DFT results

1. W2Mo2CrN5 (P3m1), P3m1 order with 9% unlike pairs: DFT-PBEsol volume 10 Å³/atom
2. Sb4SSe5 (C2/m): PET-MAD-S 1.6 (machine-learned potential) volume 29 Å³/atom
3. WHfSi₂C₄ (No. 156), P3m1 order with 30% unlike pairs: DFT-HSE06 density of states within about 0.4 eV of the Fermi level 0.221 states/eV per atom
4. Ti₈Si₂C₃N (No. 8), +4.5% shear strain between [001] and [010]: DFT-r2SCAN mean distance to the nearest neighbour 2.165 Å, shortest distance from N to its first shell of neighbours 2.074 Å, longest distance from N to its first shell of neighbours 2.235 Å
5. TaW₂HfC₄ (No. 12): MACE-MPA-0 (machine-learned potential) volume 11 Å³/atom
6. ordered In₀.₅Al₁.₅S₀.₅Te₂.₅ (No. 8): rVV10 hole mass (harmonic mean over directions) 0.402 m_e, shear modulus (Hill average) 13.88 GPa, Young's modulus (Hill average) 35.20 GPa, Poisson's ratio (Hill average) 0.268, longitudinal speed of sound in a polycrystal 3.080 km/s
7. Na2NbBr4I2 (I4/mmm): DFT-r2SCAN formation energy -1.2 eV/atom
8. ordered Pt₅Al₀.₅Ga₀.₅As (No. 139): SevenNet-l3i5 (machine-learned potential) shear modulus (Hill average) 46.29 GPa, Young's modulus (Hill average) 128.8 GPa, elastic constant C11 260.7 GPa, elastic constant C12 161.6 GPa, elastic constant C13 176.2 GPa, elastic constant C33 234.5 GPa
9. rock-salt CdS (Fm-3m), -1.5% biaxial strain in the (110) plane: DFT-HSE06 computed smallest direct gap 2.716 eV, energy relative to the unstrained cell 4.423 meV/atom, mean in-plane stress, positive in tension -2.156 GPa; vs experiment: unstrained CdS (P63mc): band gap 2.4 eV (bulk)
10. MoCuSe₄ (No. 1), P1 order with 50% unlike pairs: DFT-HSE06 computed band gap 0.0 eV
11. beta-GeTe: DFT-r2SCAN lattice constant a 5.977 Å, density 6.229 g/cm³, mean distance to the nearest neighbour 2.988 Å, shortest distance from Ge to its first shell of neighbours 2.988 Å, longest distance from Ge to its first shell of neighbours 2.988 Å; vs experiment: a = 6.012 Å (diffraction), density 6.14 g/cm³ (halite)
12. ordered In₀.₁₂₅Ga₀.₈₇₅Te₀.₃₇₅Se₀.₆₂₅ (No. 156), +3% biaxial strain in the (0001) plane, other dimensions held: GW (G₀W₀@r²SCAN) computed band gap 0.9 eV
13. TlPdZrLi (No. 215): DFT-PBEsol volume 17 Å³/atom
14. Sn₇Ge₄Pb (No. 156): optB88-vdW density of states within about 0.4 eV of the Fermi level 0.125 states/eV per atom
15. GaMnZrC (No. 187): WC computed band gap 0.0 eV
16. Ta2O5 (C2/m), -2.4% uniaxial strain along [100]: DD-r²SCANH computed smallest direct gap 5.827 eV; vs experiment: unstrained Ta2O5 (Amm2): band gap 4.0 eV (powder, diffuse reflectance)
17. tetragonal HfSrO₃ (No. 140), +1.5% uniaxial strain along [110]: r²SCAN0 computed band gap 6.7 eV; vs experiment: unstrained HfSrO3 (cubic perovskite, Pm-3m): band gap 6.1 eV
18. IrLaSbO₆ (No. 163): DFT-r2SCAN lattice constant a 5.305 Å, lattice constant c 10.33 Å, density 7.244 g/cm³, mean distance to the nearest neighbour 2.056 Å
19. Pb2HgTe2Cl2 (C2/m): DFT-r2SCAN mean distance from the Te site to its first shell of neighbours 2.693 Å
20. ilmenite-type ZnGeO₃ (No. 148): DFT (LDA) hole mass (harmonic mean over directions) 2.229 m_e
21. L12 Co₃Ti, +0.8% uniaxial strain along [111]: DFT-PBEsol (remark: doubtful) density of states within about 0.2 eV of the Fermi level 1.138 states/eV per atom, spin polarisation near the Fermi level -70.53 %
22. Pb₃Ni₂IrLa₃ (No. 189), -1.5% biaxial strain in the (0001) plane: r²SCAN-L density of states within about 0.2 eV of the Fermi level 0.493 states/eV per atom
23. LuY₃La₂O₉ (No. 156), +1.6% biaxial strain in the (10-10) plane: DFT-PBEsol energy relative to the unstrained cell 2.088 meV/atom, mean in-plane stress, positive in tension 1.640 GPa
24. C₂₈H₃₂ZnO₉ (No. 5): DFT (LDA) (remark: doubtful: it includes the strain energy of another functional's geometry) formation energy -0.4 eV/atom
25. InIr₂Ca₂ (No. 71): DFT-PBEsol density of states within about 0.2 eV of the Fermi level 0.475 states/eV per atom
26. C₅H₅BrClN (No. 29): PBEsol+D3 (remark: doubtful) hole mass (harmonic mean over directions) 5.347 m_e
27. Rh₂MnSeO₈ (No. 10): DFT-r2SCAN volume 10 Å³/atom
28. Sn₂AgNi₃Sb (No. 8): DFT-r2SCAN volume 17 Å³/atom
29. 1T-Sc₂CCl₂: TASK mean electron effective mass 0.64 m_e
30. CrAsSe (No. 29), spins up-down-up-down: DFT-r2SCAN net magnetic moment 0.0 μB/atom
31. Cd₃STe₂ (No. 44), -3% biaxial strain in the (001) plane: DFT (LDA) (remark: doubtful) hole mass (harmonic mean over directions) 0.119 m_e
32. AlGa₂B₂P₅ (No. 160): DFT-r2SCAN mean electron effective mass 0.41 m_e